First-principles data

With PET-OMat-S (machine-learned potential), we obtain for TiNbCoAl₅ [No. 123] (remark: without LO-TO splitting) a maximum zone-center phonon frequency (no LO-TO splitting) of 362 cm-1.
With HISS, we obtain for HfAu₃S₄ [No. 215] (remark: without LO-TO splitting) a maximum zone-center phonon frequency (no LO-TO splitting) of 368 cm-1.
Calculations on InAl₂P₃ [No. 119] (-1% biaxial strain parallel to (001)) with revTPSS yield a calculated electronic band gap of 1.45 eV.
With DFT (r2SCAN), we obtain for Y₆Sb₃AsSe₂ [No. 5] an average volume per atom of 27.1 A^3/atom.
Calculations on CaAl₂B₂O₇ [No. 155] (pressure: 8 GPa) with DFT (r2SCAN) yield an a of 4.707 Å, a cell parameter along the c axis of 23.01 Å, a density of 2.568 g/cm^3, a mean NN distance of 1.511 Å, a shortest Ca–X distance (X in the first shell) of 2.303 Å and a longest Ca bond length in the first coordination shell of 2.303 Å.
Calculations on SrZrPd₂ [No. 123] with rMS-RPBEl yield a N(E) within ~0.2 eV of EF of 0.634 states/eV per atom.
Calculations on calcite CaCO3 [R-3c] (at 16 GPa) with MS0 yield an average volume per atom of 10.8 A^3/atom. Experiment gives CaCO3 (R-3c) at ambient pressure a volume of 12.27 Å³/atom (diffraction).
Calculations on rutile hafnium oxide with PET-OMAD-S (machine-learned potential) yield an average volume per atom of 12.4 A^3/atom. Experimentally, HfO2 (P21/c) has a volume of 11.53 Å³/atom (diffraction).
With DFT (LDA), we obtain for CaRh₄P₃ [No. 123] an average volume per atom of 14.5 A^3/atom.
Calculations on pyrochlore-type scandium disilicate (pressure: 8 GPa) with PET-OMAD-S+D3(BJ) (machine-learned potential) (remark: without LO-TO splitting) yield a maximum zone-center phonon frequency (no LO-TO splitting) of 903 cm-1.
Calculations on W₃MoS₃Se₅ [No. 156] (-2% biaxial strain parallel to (0001)) with HSE06+D3(BJ) yield a calculated lowest direct band-gap energy E_dir of 1.678 eV.
With DFT-PBEsol, we obtain for KCaBi [No. 129] a max. Γ phonon freq. (computed cell) of 217.3 cm-1.
With DFT-PBEsol, we obtain for MnRuNiAl [F-43m] (+2.25% uniaxial strain along [001]) a lowest optical-branch frequency at the BZ center (negative for an imaginary mode) of 193.8 cm-1.
With DFT-PBEsol, we obtain for CrCo₃ [No. 221] (remark: doubtful) a near-EF spin polarization of -29.68 %.
Calculations on RbAgTe [P-6m2] with MN15-L yield an orientationally averaged effective hole mass (harmonic average) of 0.255 m0.
With AFQMC, we obtain for TlInTeS4 [I-4] an E_coh of 3.027 eV per atom.